DFT results

With r2SCAN, we obtain for the (2 0 -1) surface plane of Ge5Pt2 [C2/c] a work function Φ of 4.53 eV. Calculations on HgSbSr [C2/m] with r2SCAN+rVV10 yield a bulk modulus B of 45 GPa. Calculations on BaPt2S3 [P41212] with derived from a search for surface states (r2SCAN) (remark: may differ on a face or cut of like energy) yield a semi-local surface gap normalised to the bulk value, Eg,surf/Eg,bulk of 0.00 %. With PBEsol, we obtain for HfRh [Pm-3m] a bulk modulus B of 194 GPa. Calculations on the (11-21) surface plane of RuSiZr [P-62m] with r2SCAN yield a surface energy γ of 2.08 J/m2. With r2SCAN, against HSE06's band edges, we obtain for H(i) in AgSTl [Pnma] a formation energy of H_i⁺ at the VBM of 0.51 eV. Calculations on the (112) surface of Ta2Ni3Ru3 [Pmmm] with r2SCAN (remark: on (112), S next to Ru and Ta, H to Ni, Ru and Ta) yield a r2SCAN energy of H2S fragments coadsorbed on neighboring sites of -4.11 eV. With r2SCAN+U, harmonic, we obtain for Ca2O5W [P21/c] a lowest optical phonon frequency at Γ from r2SCAN+U (negative if imaginary) of -88 cm-1, a r2SCAN+U wavenumber of the highest optical mode at Γ excluding the non-analytical term of 877 cm-1, a wavenumber of the softest cell-doubling mode from r²SCAN+U (negative when imaginary) of -74 cm-1, a lowest phonon frequency ω_min in r2SCAN+U (negative if imaginary, otherwise set to 0) of -88 cm-1 and a phonon ω_max (r2SCAN+U) of 878 cm-1. Calculations on Ag26HgF27 [Fm-3m] with HSE06 yield a formation energy per atom of -1.06 eV atom⁻¹. Calculations on AlCuS4Zn2 [I-4] with r2SCAN yield a rigidity modulus of 37 GPa and a Young's modulus of 96 GPa. With LDA, we obtain for Pt2NiSn [I4/mmm] a formation energy per atom of -0.32 eV atom⁻¹. Calculations on Br2NbS2 [C2/m] with r2SCAN+rVV10 yield a net spin moment of 0.00 μB per atom. With r2SCAN, we obtain for Cu4Pr3Si4 [Immm] a crystallographic density Dx of 6.46 g/cm³, an E_compound − E_competing phases of 76 meV per atom and a Fermi-level density of states of 0.23 per eV per atom. Calculations on Ge(P) in F2NP [Cmc21] with r2SCAN+rVV10, against HSE06's band edges yield an EA − EV of 2.84 eV, an ionisation energy of the defect's deepest level with respect to the closer band edge of 2.84 eV, a defect luminescence band maximum of 3.71 eV and a classical carrier capture barrier ΔEb of 3.08 eV. Calculations on CuGa3As2Te2 [P-4m2] with the study of doping limits (r2SCAN+rVV10, against HSE06's band edges) yield an n-type pinning energy below the CBM of 0.41 eV, a p-type doping limit above the VBM of -0.41 eV and a larger of the doping-limit offsets EC − E_lim(n) and E_lim(p) − EV of 0.41 eV. With r2SCAN, we obtain for the (221) surface of TmRh3B [Pm-3m] a surface energy γ of 2.42 J/m2. Calculations on H4Mg3O5 [P-3m1] with r2SCAN+rVV10 yield a formation energy per atom of -2.08 eV atom⁻¹. Calculations on AsBa2HoO6 [Fm-3m] with r2SCAN (remark: 4f moments left out) yield a net spin moment of 0.00 μB per atom. Calculations on Cr8Cu7MnO32 [P-1] with r2SCAN+U yield a rigidity modulus of 39 GPa and a Young's modulus of 102 GPa. With the study of a defect (r2SCAN, against HSE06's band edges), we obtain for Ti on Te's site in SrTe3O8 [P42/m] a defect formation energy E_f (EF at midgap, most favorable chemical potentials) of 1.64 eV. With r2SCAN, we obtain for the (210) surface of Pr3Si2 [P4/mbm] a surface energy γ of 1.12 J/m2. Calculations on K2O11Ta4 [R-3c] with r2SCAN yield a depth of the hole polaron level of 2.10 eV, a self-trapped hole (STH) binding energy of 0.72 eV and an O-centered hole polaron level depth of 2.10 eV. With a Pourbaix diagram (r2SCAN, with tabulated energies of ions and oxides), we obtain for vysotskite (PdS) [P42/m] (pH: 7) a ΔG_pbx (pH 7, 1.23 V) of 3.25 eV atom⁻¹, a fraction of non-O, non-H atoms dissolved or released as gas at pH 7 and 1.23 V of 50 % and a Pilling–Bedworth ratio for the O-containing solids formed at pH 7 and 1.23 V of 0.7. Calculations on the (2 2 1) surface plane of N3O2Ti8 [C2/m] with r2SCAN yield a work function Φ of 3.20 eV.